DFT results

TaNb3As2P2 (Cm) | PBE | volume 16.8 Å³/atom
ordered Ge0.25Si0.75O2 (P2/m), ε_[100] = -1.6%, uniaxial | rigid-ion Morse (force field) | volume 8.5 Å³/atom
GaBAsSb (R3m), at 2.5 GPa | LDA | volume 18.5 Å³/atom
CoPdSi2 (P21), biaxial ε∥ = +1%, (001) plane | MACE-MPA-0 (machine-learned potential) | volume 12.4 Å³/atom
Pb2Si6C5Ge3 (P3m1) | PET-MAD-S 1.6 (machine-learned potential) | volume 16.1 Å³/atom
Sc2InAlO6 (P-6m2), 16 GPa | SevenNet-l3i5 (machine-learned potential) | volume 11.1 Å³/atom
LiPF6 (R-3), +3% biaxial strain in the (0001) plane | PET-OMAD-S (machine-learned potential) | volume 11.9 Å³/atom
ZrW2MoN4 (P2/m) | SevenNet-0 (machine-learned potential) | volume 10.6 Å³/atom
alpha-lithium aluminium oxide, ε_[1-100] = +1.6%, uniaxial | vdW-DF-C09 | volume 8.3 Å³/atom; vs observed: unstrained LiAlO2 (P41212): volume 10.43 Å³/atom (345 K, diffraction)
hexagonal lanthanum sesquioxide (P-3m1) | r2SCAN | volume 16.4 Å³/atom; vs observed: La2O3 (Ia-3): volume 18.62 Å³/atom (diffraction)
TiV2NbO8 (Cmmm), -1.5% biaxial strain in the (001) plane | PBEsol | volume 10.2 Å³/atom
MnFePtNi9 (P4mm) | PET-OMat-S (machine-learned potential) | volume 11.5 Å³/atom
Ni2InSb (Immm) | PBEsol (remark: doubtful) | volume 15.9 Å³/atom
RhRu2Al3 (P-3m1) | LDA | volume 12.9 Å³/atom
La2YTi3O9 (P-3m1), 6 GPa | PBE | volume 11.8 Å³/atom
Nb2WMo (Pmm2), at 16 GPa | PBE | volume 15.9 Å³/atom